First-principles data

Experiment gives Dy (P63/mmc) a volume of 31.53 Å³/atom (49 K, diffraction). Calculations on beta-Dy with r2SCAN meta-GGA yield a mean atomic volume of 32 Å³/atom.
With r2SCAN meta-GGA, we obtain for orthorhombic V12IrGa3 intermetallic (Pmmm, orthorhombic) a mean atomic volume of 13 Å³/atom.
With r2SCAN+rVV10, we obtain for Tl2U2HfTe6 (C2/m) a mean atomic volume of 36 Å³/atom.
Calculations on triclinic Y3RhPd intermetallic (P-1, triclinic) with r2SCAN meta-GGA yield a mean atomic volume of 24 Å³/atom.
Calculations on orthorhombic ordered Sr0.25Ca0.75S (Cmmm, orthorhombic) with r2SCAN meta-GGA yield a mean atomic volume of 24 Å³/atom.
With r2SCAN meta-GGA, we obtain for monoclinic As3S2SnY6 (C2/m, monoclinic) a mean atomic volume of 25 Å³/atom.
With r2SCAN meta-GGA, we obtain for orthorhombic rubidium tungsten hydride (Rb3WH7) (Fmm2, orthorhombic) a mean atomic volume of 17 Å³/atom.
Calculations on hexagonal strontium chromium nitride (Sr6CrN5) (P63/mcm, hexagonal) with r2SCAN meta-GGA yield a mean atomic volume of 21 Å³/atom.
Calculations on monoclinic CuO8P2Pb2 (C2/m, monoclinic) with r2SCAN+U yield a mean atomic volume of 15 Å³/atom.
In the lab, C6H14N4O2 (C2/c) shows a volume of 8.24 Å³/atom (297 K, diffraction). With r2SCAN+rVV10, we obtain for monoclinic C6H14N4O2 (C2/c, monoclinic) a mean atomic volume of 8 Å³/atom.
Calculations on monoclinic MgPdGa6 intermetallic (C2/m, monoclinic) with r2SCAN meta-GGA yield a mean atomic volume of 18 Å³/atom.
With r2SCAN meta-GGA, we obtain for orthorhombic yttrium gold oxide (Y3AuO) (Cmcm, orthorhombic) a mean atomic volume of 21 Å³/atom.
With r2SCAN meta-GGA, we obtain for tetragonal calcium scandium iridium germanide (Ca2ScIr4Ge3) (P-4m2, tetragonal) a mean atomic volume of 18 Å³/atom.
Calculations on cubic niobium aluminum antimonide (Nb6AlSb) (Pm-3, cubic) with r2SCAN meta-GGA yield a mean atomic volume of 18 Å³/atom.
Calculations on NaAg3Cl4 (I-42m) with r2SCAN+rVV10 yield a mean atomic volume of 22 Å³/atom.
With r2SCAN+U, we obtain for monoclinic thallium copper chromium fluoride (Tl3Cu2CrF9) (C2/m, monoclinic) a mean atomic volume of 15 Å³/atom.
Calculations on trigonal cesium rubidium cerium bromide (CsRbCeBr6) (P-31c, trigonal) with r2SCAN+rVV10 yield a mean atomic volume of 44 Å³/atom.
In the lab, ZnSnF6 (R-3) shows a volume of 13.55 Å³/atom (diffraction). Calculations on ZnSnF6 (Fm-3m) with r2SCAN meta-GGA yield a mean atomic volume of 16 Å³/atom.
With r2SCAN+rVV10, we obtain for Bi2SbTe (R-3m) a mean atomic volume of 32 Å³/atom.
With r2SCAN meta-GGA, we obtain for Hf3Pt2CuZn3 (P-62m) a mean atomic volume of 17 Å³/atom.
With r2SCAN meta-GGA, we obtain for tetragonal CaLaAu4 intermetallic (I-4m2, tetragonal) a mean atomic volume of 25 Å³/atom.
Calculations on rhombohedral lanthanum yttrium scandium selenide (LaY2ScSe6) (R3, rhombohedral) with r2SCAN+rVV10 yield a mean atomic volume of 28 Å³/atom.
With r2SCAN meta-GGA, we obtain for monoclinic Sc4NiRh intermetallic (C2/c, monoclinic) a mean atomic volume of 20 Å³/atom.
Calculations on orthorhombic Nb3RuIr2 intermetallic (Cmmm, orthorhombic) with r2SCAN meta-GGA yield a mean atomic volume of 16 Å³/atom.